First-principles data

Pt2SeO [P4/mmm] by AM05 => V/N 15.3 A^3/atom
Ta2Nb2VN5 [#187] by PET-OMAD-S (machine-learned potential) => V/N 10.2 A^3/atom
C10H7N3 [#2], +1.2% biaxial strain parallel to (010) by PET-MAD-S 1.6+D3(BJ) (machine-learned potential) => V/N 10.4 A^3/atom [experimental value: unstrained C10H7N3 (P-1): volume 10.56 Å³/atom (293 K, diffraction)]
LuAsO3 [#160] by r²SCAN => V/N 16.5 A^3/atom
Cr3Ni [#223], +0.5% biaxial strain parallel to (001) by GGA-PBEsol => V/N 11.0 A^3/atom
Ta6AgAu [P4/mmm] by GGA-PBEsol => V/N 17.4 A^3/atom
BaNaBiTe3 [#11] by r²SCAN => V/N 35.7 A^3/atom
Cs2GeF6 [Fm-3m] by r²SCAN => V/N 20.1 A^3/atom [experimental value: volume 20.18 Å³/atom (diffraction)]
In3GaAl3P7 [#160] by r²SCAN => V/N 22.6 A^3/atom
Ti2PtNiSi2 [#160] by BLYP => V/N 16.5 A^3/atom
W3ZrS7Te [#156] by rev-vdW-DF2 => V/N 19.7 A^3/atom
Ta3Rh5 [#65], +1.2% biaxial strain parallel to (010) by GGA-PBEsol => V/N 15.2 A^3/atom